With DFT-PBE, we obtain for Ag₂TaNbO₆ (No. 146) a V/N of 12.5 Å³/atom.
Calculations on In3GaP2As2 (R3m) with SevenNet-l3i5 (machine-learned potential) yield a V/N of 26.6 Å³/atom.
Calculations on BeCdNCl (P3m1) (at 5 GPa) with DFT-PBEsol yield a V/N of 15.8 Å³/atom.
With DFT-r2SCAN, we obtain for ScInN₂ (No. 123) (under uniaxial strain of +3% in the [001] direction) a V/N of 12.2 Å³/atom.
With DFT-PBE, we obtain for MgZnTe2 (Cmmm) a V/N of 33.5 Å³/atom.
With DFT-PBE, we obtain for ZrTiSiGe (Pmmm) (+2% uniaxial strain along [001]) a V/N of 17.4 Å³/atom.
Calculations on LaPt₂Si (No. 166) with BLYP yield a V/N of 21.8 Å³/atom.
With DFT (LDA), we obtain for PtTe2 (P-3m1) (+2% biaxial strain in the (10-10) plane) a V/N of 24.2 Å³/atom. Experiment gives unstrained PtTe2 (P-3m1) a volume of 24.43 Å³/atom (diffraction).